DFT results

defect chalcopyrite CdAl2Te4 (space group I-4) by r2SCAN meta-GGA → atomic volume 33 Å3/atom
tetragonal Li<sub>3</sub>CuO<sub>3</sub> (space group No. 136), start: r²SCAN by GW (G0W0 from r2SCAN) → computed band gap 3.3 eV [lab value: Li3CuO3 (phase not stated): band gap 0.88 eV (298 K, n-type)]
orthorhombic CdSeO<sub>3</sub> (space group No. 62) by r2SCAN+rVV10 → atomic volume 13 Å3/atom [lab value: volume 13.43 Å³/atom (298 K, diffraction)]
orthorhombic MgZr<sub>3</sub>N (space group No. 63) by r2SCAN meta-GGA → K<sub>0</sub> 105 GPa
cubic NiIrP (space group No. 216) by r2SCAN meta-GGA → rigidity modulus 69 GPa, elastic modulus (E) 189 GPa
tetragonal ordered Sr<sub>1.875</sub>Ca<sub>0.125</sub>CuIrO<sub>6</sub> (space group No. 82) by r2SCAN+U → K<sub>0</sub> 142 GPa
HfTi5C5 (space group C2/m), dilute V solute by r2SCAN meta-GGA → solution energy of V relative to its pure element 0.21 eV, enthalpy of solution of V at saturation 0.26 eV, volume change per V solute atom -2.9 Å^3
tetragonal Hf<sub>2</sub>CoCuSn<sub>2</sub> (space group No. 122), (103) face, spin-restricted by r2SCAN meta-GGA (remark: may be polar) → surface energy γ 2.1 J/m²